{"formula": "rhombohedral Mg₂Hg₂ZnS₅", "sg": "R3m, #160", "case": "-2.25% biaxial strain parallel to (112̄0)", "xc": "r2SCAN", "calculated band gap [eV]": 0.9}
{"formula": "AlCd", "sg": "P-3m1", "case": "2 + 2 superlattice", "xc": "HSE12s", "V/N [Å3/atom]": 20}
{"formula": "triclinic K₃H₃BrCl₂I₃", "sg": "P1, #1", "xc": "r2SCAN", "V/N [Å3/atom]": 38}
{"formula": "tetragonal Nb₂MoRu₄Ag", "sg": "P4/mmm, #123", "xc": "MACE-MPA-0 (machine-learned potential)", "VRH shear modulus G [GPa]": 71.16, "Hill Young's modulus EH [GPa]": 194.4, "C11 [GPa]": 335.3, "C12 [GPa]": 163.6, "C13 [GPa]": 225.3, "C33 [GPa]": 280.6}
{"formula": "orthorhombic HfTi₂Fe₆Sn₃", "sg": "Immm, #71", "xc": "PET-OMat-S (machine-learned potential)", "transverse sound velocity vt of the polycrystalline aggregate [km s⁻¹]": 3.313, "Debye characteristic temperature from elastic data [K]": 452.8}
{"formula": "HfSnO4", "sg": "Cmmm", "case": "at 7.5 GPa", "xc": "LDA", "V/N [Å3/atom]": 12}
{"formula": "tetragonal YInV₂O₈", "sg": "I4̄, #82", "xc": "r2SCAN", "wavenumber of the lowest-lying optical phonon at the Brillouin zone centre (negative if imaginary) [cm-1]": 134.1, "average ε∞": 4.961, "n_avg (long-wavelength limit, mean over directions)": 2.227, "birefringence Δn (ne − no)": -0.115}
{"formula": "orthorhombic Rb₂AuCl", "sg": "Cmcm, #63", "xc": "r2SCAN", "reciprocal of the direction-averaged inverse hole effective mass [m_0]": 0.806}
{"formula": "wurtzite magnesium sulphide", "sg": "P6₃mc, #186", "xc": "HSE06", "V/N [Å3/atom]": 23, "measured": "MgS (Fm-3m): volume = 17.61 Å³/atom (diffraction)"}
{"formula": "tetragonal LaBi₂O₄Br", "sg": "P4/mmm, #123", "case": "uniaxial [100] strain of -1.6%", "xc": "DD-r2SCANH", "calculated band gap [eV]": 2.6}
{"formula": "PdAuSn", "sg": "F-43m", "xc": "PBEsol", "N(E) within ~0.2 eV of EF [states/eV per atom]": 0.470, "Fermi-surface average of vF [10⁵ m/s]": 9.371, "direction-averaged ωp [eV]": 7.370, "orientationally averaged ρλ figure of merit [10⁻¹⁶ Ω m²]": 8.603}
{"formula": "rhombohedral In₄Al₃P₇", "sg": "R3m, #160", "xc": "HSE06", "calculated minimum direct band gap [eV]": 2.146}
{"formula": "Zn2Cu", "sg": "P4/nmm", "case": "-1.2% biaxial strain in the (001) plane", "xc": "PBEsol", "calculated band gap [eV]": 0.0}
{"formula": "tetragonal HfTiAl₆", "sg": "P4/mmm, #123", "xc": "r2SCAN", "basal-plane ρe-ph at room temperature [uOhm cm]": 10.19, "c-axis electron-phonon resistivity at room temperature [uOhm cm]": 10.38, "λep": 0.363, "electron MFP at room temperature [nm]": 9.657}
{"formula": "rhombohedral In₄Se₃S", "sg": "R3m, #160", "xc": "HSE06+D3(BJ)", "calculated minimum direct band gap [eV]": 1.246}
{"formula": "trigonal Sn₃Ge₂Si₃", "sg": "P3m1, #156", "xc": "r2SCAN", "lattice parameter a [Å]": 4.147, "length of lattice vector c [Å]": 13.95, "ρ [g/cm3]": 4.681, "mean distance to the closest neighbouring atom [Å]": 2.513, "shortest bond length from Ge to its first coordination sphere [Å]": 2.428, "maximum first-shell bond length around germanium [Å]": 2.671}
{"formula": "orthorhombic Cs₂SI₂Cl₂Br₂", "sg": "Fmmm, #69", "xc": "r2SCAN", "V/N [Å3/atom]": 36}
{"formula": "BaLaZr2O6", "sg": "P4/mmm", "xc": "r2SCAN", "N(E) within ~0.2 eV of EF [states/eV per atom]": 0.382}
{"formula": "CdHgZn2Te4", "sg": "Cm", "case": "+1% uniaxial strain along [100]", "xc": "HSE06", "wavenumber of the lowest-lying optical phonon at the Brillouin zone centre (negative if imaginary) [cm-1]": 28.48}
{"formula": "monoclinic La₂CrMoO₈", "sg": "C2, #5", "xc": "SevenNet-0 (machine-learned potential)", "remark": "without LO-TO splitting", "ω_max(Γ) [cm-1]": 790}
{"formula": "orthorhombic SrCuO₂", "sg": "Cmcm, #63", "case": "under biaxial strain of -3% in the (010) plane, other dimensions fixed", "xc": "PBEsol+DMFT", "largest local d moment surviving at long times in the paramagnet [μB]": 0.785, "largest instantaneous d-shell magnetic moment [μB]": 0.918}
{"formula": "monoclinic Ga₃AlP₃Sb", "sg": "Cm, #8", "xc": "PBEsol", "ΔHf [eV per atom]": -0.3}
{"formula": "monoclinic LuScGa₄S₈", "sg": "C2/m, #12", "xc": "r2SCAN", "wavenumber of the lowest-lying optical phonon at the Brillouin zone centre (negative if imaginary) [cm-1]": 46.14}
{"formula": "SiSe2", "sg": "P-3m1", "xc": "HSE06+D3(BJ)", "V/N [Å3/atom]": 20, "measured": "SiSe2 (Ibam): volume = 28.28 Å³/atom (diffraction)"}
{"formula": "IrSn2", "sg": "I4/mcm", "xc": "rSCAN", "remark": "doubtful: it includes the strain energy of another functional's geometry", "total-energy difference E − E_Fm3̄m [meV/atom]": 107.0}
{"formula": "tetragonal BaZnGe", "sg": "P4/nmm, #129", "xc": "LDA", "V/N [Å3/atom]": 25, "measured": "BaZnGe (P63/mmc): volume = 27.68 Å³/atom (diffraction)"}
{"formula": "monoclinic MgCd₅S₄TeSe", "sg": "Cm, #8", "xc": "PBEsol", "V/N [Å3/atom]": 26}
{"formula": "trigonal Mg₂PbS₃", "sg": "P3̄m1, #164", "xc": "HSE06", "calculated minimum direct band gap [eV]": 2.630}
{"formula": "Cu2SiS2Se", "sg": "Imm2", "case": "on the lattice of Cu2GeS2Se", "xc": "rev-vdW-DF2", "calculated band gap [eV]": 0.2}
{"formula": "tetragonal YBiO₂I₂", "sg": "P4mm, #99", "case": "+2% biaxial strain parallel to (001)", "xc": "LDA", "V/N [Å3/atom]": 23}
{"formula": "MgGeAsP", "sg": "I212121", "xc": "LDA", "V/N [Å3/atom]": 23}
{"formula": "TiRhPtAl", "sg": "I-4m2", "xc": "HSE06", "C33 [GPa]": 355.1, "C44 [GPa]": 97.20, "Poisson's ratio (Hill)": 0.305, "vL (polycrystal) [km s⁻¹]": 5.705, "transverse sound velocity vt of the polycrystalline aggregate [km s⁻¹]": 3.021, "Debye characteristic temperature from elastic data [K]": 413.9}